First-principles data

trigonal MoSSe (P-3m1), N replacing Se (N_Se), under -3% of biaxial strain in the (0001) plane (on the ordered crystal's own axes), 12.5% N by GFN1-xTB (tight binding) => calculated largest gap near E_F 0.428 eV, calculated energy gap between occupied and unoccupied states 0.000 eV; vs measured: MoSSe (P3m1): band gap 1.96 eV (film, 1 layer, 13 K, scanning tunnelling spectroscopy)
tetragonal Al2BP3 (I-4m2), neutral P self-interstitial (P_i), 30-atom cell by mBJ => calculated largest gap near E_F 0.533 eV, calculated energy gap between occupied and unoccupied states 0.503 eV
GeS, 2D form by HSE06 hybrid DFT => calculated largest gap near E_F 1.873 eV, calculated energy gap between occupied and unoccupied states 1.873 eV
BiSbTe3, neutral Bi-on-Sb antisite (Bi_Sb) in a sheet, 20-atom cell by DFT-LDA => calculated largest gap near E_F 0.897 eV, calculated energy gap between occupied and unoccupied states 0.897 eV
tetragonal Ge5SiN8 (I-4), neutral interstitial Cu atom (Cu_i), 28-atom cell by SCAN => calculated largest gap near E_F 2.102 eV, calculated energy gap between occupied and unoccupied states 0.000 eV
tetragonal SnGeO4 (I-4m2) by DFT (PBE) => calculated largest gap near E_F 0.997 eV, calculated energy gap between occupied and unoccupied states 0.997 eV
NiSi3P4 (I-42m) by DFT (PBEsol) => calculated largest gap near E_F 0.267 eV, calculated energy gap between occupied and unoccupied states 0.267 eV
CuAu-ordered AlGaN2 (P-4m2) by r2SCAN+D3(BJ)-ATM => calculated largest gap near E_F 3.419 eV, calculated energy gap between occupied and unoccupied states 3.419 eV
monoclinic Mg2AlInP2O10 (P2_1) by HSE06@PBE => calculated largest gap near E_F 5.686 eV, calculated energy gap between occupied and unoccupied states 5.686 eV
tetragonal Sc2BiO4Cl (P4/mmm), P replacing O (P_O), 25% P by HSE06 hybrid DFT (remark: doubtful: the moment doesn't fit the electron count, so bands are partly filled on this k-mesh) => calculated largest gap near E_F 1.384 eV, calculated energy gap between occupied and unoccupied states 0.000 eV, total spin moment m_s of the cell 0.556 Bohr magnetons, largest single-site spin moment (m_max) 0.181 Bohr magnetons
monoclinic InGa5N6 (Pm) by HSE06+D3(BJ) => calculated largest gap near E_F 2.057 eV, calculated energy gap between occupied and unoccupied states 2.057 eV
monoclinic CdZnSeTe (Cm), under +2.25% of biaxial strain in the (11-20) plane (on the ordered crystal's own axes) by PBE0@PBE => calculated largest gap near E_F 1.809 eV, calculated energy gap between occupied and unoccupied states 1.809 eV
triclinic Cd2SeTe (P1) by HSE06@PBE => calculated largest gap near E_F 1.127 eV, calculated energy gap between occupied and unoccupied states 1.127 eV
scheelite LaNbO4, neutral Nb self-interstitial (Nb_i), 24-atom cell by HSE06@PBE => calculated largest gap near E_F 3.309 eV, calculated energy gap between occupied and unoccupied states 1.155 eV, total spin moment m_s of the cell 1 Bohr magnetons, largest single-site spin moment (m_max) 0.370 Bohr magnetons; vs measured: LaNbO4 (C2/c): optical gap 4.35 eV (from a fit that allows for excitons, at an unstated temperature, by diffuse reflectance, on a powder)
monoclinic MgZnCl4 (P2/m) by HSE06@PBE => calculated largest gap near E_F 5.827 eV, calculated energy gap between occupied and unoccupied states 5.827 eV
monoclinic Pb2Si3C5 (C2), neutral missing C atom (v_C) (site 3 of 3), 30-atom cell by HSE06@PBE => calculated largest gap near E_F 0.851 eV, calculated energy gap between occupied and unoccupied states 0.479 eV
trigonal MgCd2ZnS4 (P3m1), neutral missing S atom (v_S) (next to 1 Mg and 3 Zn), 32-atom cell by r2SCAN meta-GGA => calculated largest gap near E_F 1.566 eV, calculated energy gap between occupied and unoccupied states 1.566 eV
tetragonal Zn3Pb5O8 (P4mm) by PBE+D3(BJ) => calculated largest gap near E_F 0.459 eV, calculated energy gap between occupied and unoccupied states 0.459 eV
monoclinic MgScGaSnN4 (Pm), Si replacing N (Si_N) (next to 1 Ga, 2 Mg and 1 Sn), under +3.6% of biaxial strain in the (100) plane (on the ordered crystal's own axes), 1 in 16 by HSE06 hybrid DFT => calculated largest gap near E_F 1.014 eV, calculated energy gap between occupied and unoccupied states 1.014 eV, total spin moment m_s of the cell 1 Bohr magnetons, largest single-site spin moment (m_max) 0.234 Bohr magnetons
corundum-type In2O3 (R-3c) by DFT (PBE) => calculated largest gap near E_F 0.938 eV, calculated energy gap between occupied and unoccupied states 0.938 eV; vs measured: optical gap 3.08 eV (rhombohedral (corundum-type), from the matched diffraction card and hexagonal indexing, powder, UV-visible absorption)
AlB5N6 (Cm), Se substituting for N (site 2 of 6), 1 in 18 by DFT-LDA (remark: doubtful) => calculated largest gap near E_F 0.854 eV
rhombohedral InGaAl2O6 (R3), neutral Al-on-Ga antisite (Al_Ga), 40-atom cell by DFT (PBE) => calculated largest gap near E_F 3.317 eV, calculated energy gap between occupied and unoccupied states 3.317 eV
trigonal ScInAlN3 (P3m1) by HSEsol => calculated largest gap near E_F 2.818 eV, calculated energy gap between occupied and unoccupied states 2.818 eV
tausonite (SrTiO3), In replacing Ti (In_Ti), 14.3% In by PBE+U => calculated largest gap near E_F 2.808 eV, calculated energy gap between occupied and unoccupied states 0.000 eV; vs measured: undoped SrTiO3 (cubic perovskite, Pm-3m): band gap 3.2 eV